First-principles data

Co2TiAl4 (space group Cm) was studied in SCAN, where its density of electronic states g(E) within roughly 0.2 eV on either side of the Fermi level equals 0.542 states/eV per atom. Hf3ZrMoWN6 (space group R3) was studied in PBEsol, where its computed band gap equals 0.00 eV. chalcopyrite MgSiP2 (space group I-42d) (+3% biaxial strain in the (001) plane) was studied in GW (G₀W₀@PBE), where its computed minimum direct band gap equals 1.780 eV. As measured, unstrained MgSiP2 (chalcopyrite, I-42d) has a band gap of 2.34 eV (UV-vis-NIR transmittance). CsB2C6 (space group Amm2) was studied in PET-OMat-S (machine-learned potential), where its atomic volume equals 15.9 Å³ per atom.